DFT results

phenacite-type Ge₃N₄, (0001)-plane biaxial strain: +2.4%, cell clamped out of plane by HSE06 -> calculated Eg^dir 2.843 eV
O₃SrTi in #38 by GW (G0W0@PBE) -> calculated E_gap 3.5 eV; vs experiment: O3SrTi (cubic perovskite): band gap 3.25 eV (indirect)
PbS₃V in #221 by LDA -> average DOS within approximately ±0.2 eV of the Fermi level 0.670 states/eV per atom
Li2TaNbO6 in Pmm2 by PBE -> shear modulus (VRH average) 62.69 GPa, modulus of elasticity (Hill average) 159.9 GPa, Hill-averaged Poisson ratio 0.275, speed of sound (longitudinal, polycrystalline) 6.360 km s⁻¹, aggregate shear-wave velocity VS 3.541 km s⁻¹
Al₂CrMn in #225 by MACE-MPA-0 (machine-learned potential) -> shear modulus (VRH average) 39.77 GPa, modulus of elasticity (Hill average) 104.8 GPa, elastic tensor component C11 106.7 GPa, elastic tensor component C12 90.62 GPa, elastic tensor component C44 97.50 GPa, Hill-averaged Poisson ratio 0.318
AlGaO₃ in #8, (001) biaxial strain, ε = -1.6% by PBE -> calculated Eg^dir 3.291 eV; vs experiment: AlGaO3 (alloy, R-3c): band gap 6.45 eV (film, XPS energy-loss onset)
O₆Pb₂SnTi in #25, (001) biaxial strain, ε = +2.4% by PBEsol -> length of lattice vector a 4.093 Å, unit-cell parameter b 8.119 Å, c lattice constant 4.051 Å, ρ 8.349 g/cm3, average nearest-neighbor distance ⟨dNN⟩ 2.057 Å, shortest O–X distance (X in the first shell) 1.768 Å
Sb4S3SeTe2, sheet by PBEsol (remark: doubtful) -> electron affinity 4.6 eV
Mg₂Pb in #225, -1.5% uniaxial deformation along [001] by PW91 -> min. optical phonon freq. at Γ (imag. as negative) 167.2 cm^-1
BiSbSe3, sheet, +4.8% biaxial strain in its plane by HSE03 (remark: doubtful) -> electron affinity 5.6 eV
ferroelectric LiNbO₃, +0.8% uniaxial deformation along [112̄0] by GLLB-SC -> calculated Eg^dir 6.020 eV; vs experiment: unstrained LiNbO3 (R3c): smallest direct gap 4.12 eV (optical absorption)
Mg₂O₃Zn in #164 by SCAN -> mh* (harmonic average over directions) 1.110 mₑ
O₉Pb₃Ti₂Zr in #65, at 4.5 GPa by LAK -> calculated E_gap 2.7 eV
GeMnNiO₄ in #74 by PBE+U -> maximum site-projected spin moment 4.600 μB
L12 PdCu3 in Pm-3m by r²SCAN -> average DOS within approximately ±0.2 eV of the Fermi level 0.344 states/eV per atom, shear modulus (VRH average) 52.01 GPa, modulus of elasticity (Hill average) 141.4 GPa, elastic tensor component C11 207.0 GPa, elastic tensor component C12 146.9 GPa, elastic tensor component C44 75.09 GPa
AgAl₃Na₂O₆ in #12, C2/m configuration, 56% heteroatomic pairs by PBEsol -> V/N 10 A^3/atom